DFT results

[GGA-PBEsol] AgTlI2 in I4/mcm, at 1 GPa (remark: without LO-TO splitting): highest zone-center phonon = 142 cm⁻¹
[GGA-PBEsol] cinnabar-type cadmium(II) telluride in P3_121 (remark: without LO-TO splitting): highest zone-center phonon = 170 cm⁻¹; vs measured: CdTe (F-43m): highest zone-centre phonon 141 cm⁻¹ (Raman scattering)